First-principles data

Crystal & Space group & Method & Volume [Å³/atom] & experiment \\
\hline
CdZn$_{2}$Te$_{3}$ & Cc, monoclinic & r2SCAN & 30.6 & - \\
ZnHfO3 & R-3c & r2SCAN & 11.8 & - \\
Li2SrAg2Sb2 & R-3m & r2SCAN & 23.2 & - \\
Bi$_{3}$InTa$_{4}$O$_{16}$ & P2, monoclinic & HSE06 & 13.5 & - \\
BaMg$_{2}$Sb$_{2}$ & P$\bar{3}$m1, trigonal & HSE06 & 32.4 & volume = 31.92 Å³/atom (diffraction) \\
InSnO$_{2}$ & R$\bar{3}$m, rhombohedral & r2SCAN & 15.8 & - \\
In$_{2}$SnSe$_{4}$ & Cccm, orthorhombic & rev-vdW-DF2 & 28.1 & - \\
Mg$_{2}$Ge$_{3}$O$_{8}$ & C2/m, monoclinic & r2SCAN & 10.3 & - \\
In7GeIrO8 & F-43m & r2SCAN+rVV10 & 15.3 & - \\
BaCuSi & P2$_{1}$3, cubic & rev-vdW-DF2 & 24.0 & - \\
Pt$_{2}$GeO$_{6}$ & P4$_{2}$/mnm, tetragonal & r2SCAN & 10.3 & - \\
Hf2O & Pnnm & r2SCAN & 15.2 & - \\